| compound | symmetry | system | experiment | method | remark | V/N [Å^3/atom] |
|---|---|---|---|---|---|---|
| CO2 | Pa-3 | - | volume = 14.82 Å³/atom (150 K, diffraction) | rev-vdW-DF2 | - | 14.1 |
| ordered In$_{0.5}$Ga$_{0.5}$As$_{0.75}$Sb$_{0.25}$ | P3m1 | under uniaxial strain of -1.6% in the [1$\bar{1}$00] direction | - | r2SCAN+D3(BJ)+SOC | - | 26.5 |
| ZrSnO4 | Cmmm | at 2 GPa | - | DFT-r2SCAN | - | 12.4 |
| PbCl$_4$ | C2/c | - | volume = 30.40 Å³/atom (150 K, diffraction) | PBEsol+D3(BJ) | - | 26.9 |
| PdMgSn | F$\bar{4}$3m | - | - | MS-B86bl | - | 21.0 |
| KNS3 | R3m | - | - | PET-OMat-S (machine-learned potential) | - | 25.9 |
| Zr$_3$AlC | Pm$\bar{3}$m | - | - | DFT-HSE06 | - | 18.2 |
| VSnS$_3$Se | P3m1 | - | - | rVV10 | - | 21.8 |
| CoNiW$_2$Sb$_4$ | P$\bar{3}$m1 | - | - | r2SCAN+rVV10 | - | 18.3 |
| Sr$_2$PtTeO$_6$ | C2/m | - | - | DFT (LDA) | - | 13.4 |
| ordered ZrTaSi$_{0.25}$Ge$_{0.75}$ | Amm2 | - | - | DFT-r2SCAN | - | 18.5 |
| ZrMoTiTe6 | R3 | - | - | DFT (LDA) | doubtful | 25.6 |